InPt2SbTi2 (No. 122) by PBEsol => elastic-constant Debye temperature TD 291.3 K
Ba2LaTaO6 (R-3), -2.4% biaxial strain in the (10-10) plane by HSE06 => average volume per atom 15.7 Å3/atom
Ge3Pb4Sn (No. 8) by PBEsol => D(E) averaged from about 0.2 eV below to about 0.2 eV above EF 0.485 states/eV per atom
MgSe2Te2Zn3 (No. 156), at 4 GPa by PBEsol (remark: without LO-TO splitting) => highest optical phonon frequency at Γ 337 cm-1
InGaPSb (R3m), +3.6% uniaxial strain along [0001] by HSE06 => average volume per atom 28.0 Å3/atom
nickel monoboride (No. 63) by LDA => average volume per atom 7.7 Å3/atom [experiment: volume = 8.02 Å³/atom (diffraction)]
HgNi (No. 221) by rev-vdW-DF2 => average volume per atom 15.3 Å3/atom [experiment: HgNi (P4/mmm): volume = 13.99 Å³/atom (diffraction)]
anatase-type zirconia by PET-OMat-S (machine-learned potential) => mean κ_lat (T = 300 K) 13.23 W/(m·K), basal-plane (⊥ c) lattice thermal conductivity at T = 300 K 15.36 W/(m·K), c-axis κ_lat at 300 K 8.988 W/(m·K), orientation-averaged phonon thermal conductivity at 300 K for isotopically pure material 13.36 W/(m·K) [experiment: ZrO2 (phase not stated): thermal conductivity = 2.1 W/(m K) (ceramic, 298 K), thermal conductivity = 2 W/(m K) (ceramic, stabilised), thermal conductivity = 2 W/(m K) (273 to 1473 K)]
In2LaS6Y (No. 31) by HSE06 => calculated electronic band gap 2.48 eV
AsBIn2N2 (No. 156) by PBEsol => average volume per atom 15.3 Å3/atom
Si7Sn (No. 8), +1.6% biaxial strain in the (001) plane by evGW0@r2SCAN => calculated electronic band gap 0.81 eV
Nb3Zr5 (No. 123) by PET-OMAD-S (machine-learned potential) => elastic stiffness coefficient c44 13.28 GPa, νH 0.446, polycrystalline longitudinal sound velocity 3.704 km s⁻¹, S-wave velocity of the polycrystalline material 1.155 km s⁻¹, elastic-constant Debye temperature TD 143.9 K
SnGe6Si (P3m1) by PET-MAD-S 1.6 (machine-learned potential) (remark: without LO-TO splitting) => highest optical phonon frequency at Γ 365 cm-1
CuF6In2Mn (No. 225) by PBEsol => net magnetization 0.40 μB per atom
AlAsB3Sb3 (No. 156) by PBEsol (remark: without LO-TO splitting) => highest optical phonon frequency at Γ 621 cm-1
CMgTi3 (No. 221), on the lattice of Ti3AlC by PBEsol (remark: without LO-TO splitting) => highest optical phonon frequency at Γ 713 cm-1